Simulation summary

Within r²SCAN+U, olivine lithium iron(II) phosphate is found to have a largest atomic magnetic moment of 3.46 μB, a saturation magnetization of 0.00 T and a min(E_non-FM) − E_FM of -13 meV per magnetic atom. In the lab, it shows an ordered moment of 4.09 μB (for Fe) and a saturation moment per atom of 0.6286 μB (orthorhombic olivine, single crystal, in a saturating field, 5 K, pulsed-field magnetization).

Within r²SCAN+rVV10, ordered In0.5Ga0.5Sn (#122) is found to have a mass per unit volume of 6.94 g/cm^3, a decomposition energy (negative if stable) of 124 meV per atom, an E_coh per atom of 3.03 eV per atom and a DOS at the Fermi level of 0.45 per eV per atom.

A dilute Sr impurity in alpha-zirconium (#194) was studied in r2SCAN, where its solution energy of Sr on the Zr site equals 1.95 eV, its solution energy of Sr on the Zr site at saturation equals 1.95 eV, its Sr_Zr defect relaxation volume ΔV_rel equals 11.2 Å^3 and its Sr_Zr–vacancy binding energy equals 0.54 eV.

The (010) surface of Hf3NbC4 (Cmmm) was studied in r2SCAN, where its γ_surf equals 1.77 J m⁻².

TaNi2 (I4/mmm) was studied in r2SCAN, where its mass per unit volume equals 12.80 g/cm^3, its E_coh per atom equals 6.07 eV per atom and its DOS at the Fermi level equals 0.392 per eV per atom.

Within r²SCANh, Be15In2Ge15N32 (#1) is found to have a mass per unit volume of 5.20 g/cm^3 and a decomposition energy (negative if stable) of 47 meV per atom.

Rb2Li4VSbS8 (P-42m) was studied in r²SCAN+rVV10, where its cell volume per atom equals 23.8 Å^3/atom.

KH2S3 (#2) was studied in r2SCAN, where its mass per unit volume equals 1.73 g/cm^3, its decomposition energy (negative if stable) equals 16 meV per atom and its E_coh per atom equals 2.88 eV per atom.